Calculated properties

Formula; Space group; Case; experiment; Method; Remark; Result
K₂Pb₂Si₂O₇; P3̄, no. 147; -; a = 5.63, c = 7.59 Å (powder, X-ray diffraction); DFT-PBE; -; "unit-cell parameter a 5.735 Å; unit cell dimension c 7.855 Å; ρ_calc 4.904 g/cm3; mean nearest-neighbor separation 1.930 Å; minimum interatomic distance 1.652 Å"
LaY₂BiSe₄; P4/mmm, no. 123; -; -; DFT-r2SCAN; -; calculated electronic band gap 0.00 eV
Y₂HfSiO₇; Cm, no. 8; neutral Hfᵢ, 33-atom cell; -; DFT-PBEsol; -; maximum atomic displacement in the host lattice 0.697 Å
ordered PbHf₀.₇₅Zr₀.₂₅O₃; I4mm, no. 107; -; -; DFT-PBEsol; -; conduction-band effective mass 0.31 m₀
(0001) β-silicon nitride surface; -; 5.8 Å film; bulk Si3N4 (Fd-3m): band gap 4.85 eV (powder, soft X-ray emission and absorption); DFT-PBE; -; calculated minimum direct band gap 2.311 eV
(001) theta-alumina surface; -; 21.9 Å film; Al2O3 (amorphous): electron affinity 3 eV; DFT-PBE; -; electron affinity (EA) 3.94 eV
wurtzite GaAs; P63mc; (11-20) surface, 6.0 Å film; GaAs (F-43m): electron affinity 4.07 eV (300 K); DFT-PBEsol; -; electron affinity (EA) 4.53 eV
Bi3SbS3Te3; Pm; -; -; PET-MAD-S 1.6+D3(BJ) (machine-learned potential); without LO-TO splitting; top zone-centre optical mode 233 cm-1
Ag₉In₂Sn; P2/m, no. 10; Mg_{Ag} (site 4 of 4), 1 in 18; -; DFT-PBEsol; -; "unit-cell parameter a 5.902 Å; b lattice parameter 4.133 Å; unit cell dimension c 9.331 Å; mean dopant-site bond length (CN = 12) 2.953 Å; volume change per atom 0.614 %"
Na2Te; Fm-3m; (311) surface, 8.7 Å film; -; DFT-PBE; -; calculated minimum direct band gap 1.382 eV
ordered MgBr₀.₅Cl₁.₅; C2/m, no. 12; ultrathin sheet, 1 layer; -; PBE+D3(BJ); -; calculated electronic band gap 5.61 eV
RhNi5Al6; P4/mmm; Si substituting for Al (site 1 of 3), 8.33% Si; -; DFT-PBEsol; -; "unit-cell parameter a 2.878 Å; unit cell dimension c 17.24 Å; mean dopant-site bond length (CN = 8) 2.435 Å; volume change per atom -0.735 %"
Ag2In3; P-3m1; -; -; DFT (LDA); -; density of states within about 0.2 eV of the Fermi energy 0.400 states/eV per atom
(010) Ti₉Se₂ surface; Pbam, no. 55; 7.7 Å film; -; DFT (LDA); -; calculated electronic band gap 0.00 eV
(101̄0) hcp aluminum surface; P6₃/mmc, no. 194; 7.4 Å film; -; PW91; doubtful; density of states within about 0.2 eV of the Fermi energy 0.419 states/eV per atom
SnGeSi₄; Imm2, no. 44; -; -; DFT-PBE; -; average volume per atom 23.3 Å^3/atom
(112̄0) TiSiC₂ surface; P3m1, no. 156; 4.9 Å film; -; HSEsol; -; calculated electronic band gap 1.20 eV
ordered GaTe₀.₅Se₀.₅; R3m, no. 160; ultrathin sheet, 4 layers; GaTe0.5Se0.5 (alloy, monoclinic, C2/m): band gap 1.8 eV (nanostructure, photoluminescence); HSE06@PBE; -; calculated electronic band gap 0.94 eV
(010) ordered Cd₀.₇₅Zn₀.₂₅S₀.₂₅Se₀.₇₅ surface; Cm, no. 8; 6.2 Å film; -; DFT-PBEsol; -; ionization potential (IP) 5.88 eV
WVS2Se2; P3m1; -; -; r²SCAN+rVV10; -; "density of states within about 0.4 eV of the Fermi energy 0.167 states/eV per atom; degree of spin polarisation around EF -32.64 %; maximum local spin moment 0.875 μB"
(001) rocksalt sodium chloride surface; -; 5.6 Å film; -; DFT-r2SCAN; -; slab thickness between the outermost nuclei 2.914 Å
Sb₂Te₃ (antimony telluride); R3̄m, no. 166; ultrathin sheet, 3 layers; bulk Sb2Te3 (R-3m): band gap 0.28 eV; PBEsol+D3(BJ); -; calculated electronic band gap 0.27 eV
YScInN₃; I4mm, no. 107; -; -; SevenNet-l3i5 (machine-learned potential); -; "Hill shear modulus 90.94 GPa; Hill-averaged Young's modulus 228.2 GPa; elastic stiffness coefficient c11 289.7 GPa; elastic stiffness coefficient c12 79.03 GPa; elastic stiffness coefficient c13 105.3 GPa; elastic stiffness coefficient c33 236.8 GPa"
(001) TiGeSi surface; C2/c, no. 15; 6.5 Å film; -; DFT-PBE; -; "mean nearest-neighbor separation 2.567 Å; slab thickness between the outermost nuclei 4.767 Å; minimum interatomic distance 2.459 Å"
Ge₃C; R3m, no. 160; neutral Vac_{Ge} (next to 1 C), 28-atom cell; -; DFT-PBE; -; density of states within about 0.4 eV of the Fermi energy 0.183 states/eV per atom
VNbO₄; Pmma, no. 51; neutral Va_{O} (next to 1 Nb and 2 V), 24-atom cell, from the pure elements; -; DFT-r2SCAN; doubtful: it includes the strain energy of another functional's geometry; formation energy 5.20 eV
GeSi2N4; P21/m; -; -; PW91; -; "calculated maximum gap around the Fermi energy 3.581 eV; calculated highest occupied to lowest unoccupied eigenvalue gap 3.581 eV"
In₃Ga₃Se₂STe₃; -; ultrathin sheet; -; DFT-PBEsol; -; calculated electronic band gap 0.28 eV
Mo₃S₄Se₂; -; I_{S} (site 3 of 4) in a sheet, 1 in 12; -; DFT-PBE; -; "M_tot per cell 1 μB; maximum local spin moment 0.404 μB"
α-CsCl; Pm-3m; (110) surface, 8.6 Å film; -; DFT-PBEsol; -; "mean nearest-neighbor separation 3.490 Å; slab thickness between the outermost nuclei 5.675 Å; minimum interatomic distance 3.489 Å"
VNbC₂; P6̄m2, no. 187; -; -; DFT-r2SCAN; doubtful; average volume per atom 10.5 Å^3/atom
Ti8CN3; Cmmm; -; -; DFT-PBEsol; -; "unit-cell parameter a 6.958 Å; b lattice parameter 6.961 Å; unit cell dimension c 6.062 Å"